[vdW-DF] TiFeCoSi (F-43m, No. 216), +1.5% (001) biaxial strain: net moment = 0.2 μB/atom; vs measured: unstrained TiFeCoSi (F-43m): saturation moment per atom = 0.3108 μB (magnetometry)
[r²SCAN+D3(BJ)] TaWV2S8 (Pmm2, No. 25), +2.4% biaxial (010) strain at constant perpendicular cell length: net moment = 0.2 μB/atom
[rVV10] V3S2Se3Te (Cm): net moment = 0.3 μB/atom
[SOGGA] EuMn2P2 (P-3m1): net moment = 2.1 μB/atom
[LDA (VWN)] FeAuNi (I4mm): net moment = 1.1 μB/atom
[r2SCAN] Sr2FeAuP2 (P-6m2) (remark: not the ground state): net moment = 0.5 μB/atom
[B1WC] ilmenite TiNiO3 (remark: not the ground state): net moment = 0.4 μB/atom; vs measured: saturation moment per atom = 0.446 μB (in a saturating field, 1.5 K, pulsed-field magnetisation)
[HSE03] τ-MnAl (P4/mmm, No. 123), -0.8% (110) biaxial strain: net moment = 1.8 μB/atom
[PBEsol] Ba2RuInO6 (Fm-3m, No. 225), +1.5% biaxial (111) strain at constant perpendicular cell length (remark: not the ground state): net moment = 0.3 μB/atom
[PBEsol] ZrTiVS6 (P3m1, No. 156): net moment = 0.1 μB/atom
[BEEF-vdW] ZrRuNiMg (F-43m), on the lattice of ZrRuNiIn: net moment = 0.0 μB/atom
[HSE06] CoAlGe (P4/nmm, No. 129), +1% (110) biaxial strain: net moment = 0.3 μB/atom
[LDA] Mn6GaSn2Si3 (Cmmm, No. 65): net moment = 0.7 μB/atom
[PBEsol] CoMo3 (Immm, No. 71): net moment = 0.3 μB/atom
[rVV10] LiMn3S4F2 (P-3m1), -2% uniaxial strain along [11-20]: net moment = 1.2 μB/atom
[PBEsol] FePtNi10 (C2/m, No. 12), -2.4% strain applied along the [010] axis: net moment = 0.8 μB/atom
[PBEsol] VPt2Al (Fm-3m, No. 225): net moment = 0.4 μB/atom
[PBEsol] FeCo2Sb (I4/mmm, No. 139), -1.5% (001) biaxial strain: net moment = 1.1 μB/atom
[B1WC] MnZnSe2 (P-4m2, No. 115): net moment = 0.0 μB/atom
[r2SCAN] V6CoSe2 (P-62m, No. 189), lattice fixed to that of Ti6CoSe2 (remark: doubtful: two programs disagree under PBEsol): net moment = 0.2 μB/atom
[HSE06] Zr2Co2Ag (Immm, No. 71), +0.75% (001) biaxial strain (remark: doubtful: it relaxed to a cell whose proportions differ from the given one's by over 8%): net moment = 0.3 μB/atom
[r²SCAN+rVV10] CoNi2Ga (P4/mmm, No. 123): net moment = 0.5 μB/atom
[rev-vdW-DF2] MoI3 (C2/m, No. 12): net moment = 0.0 μB/atom
[r2SCAN] GeCu2O4 (C2/c, No. 15), -1.2% strain applied along the [100] axis: net moment = 0.0 μB/atom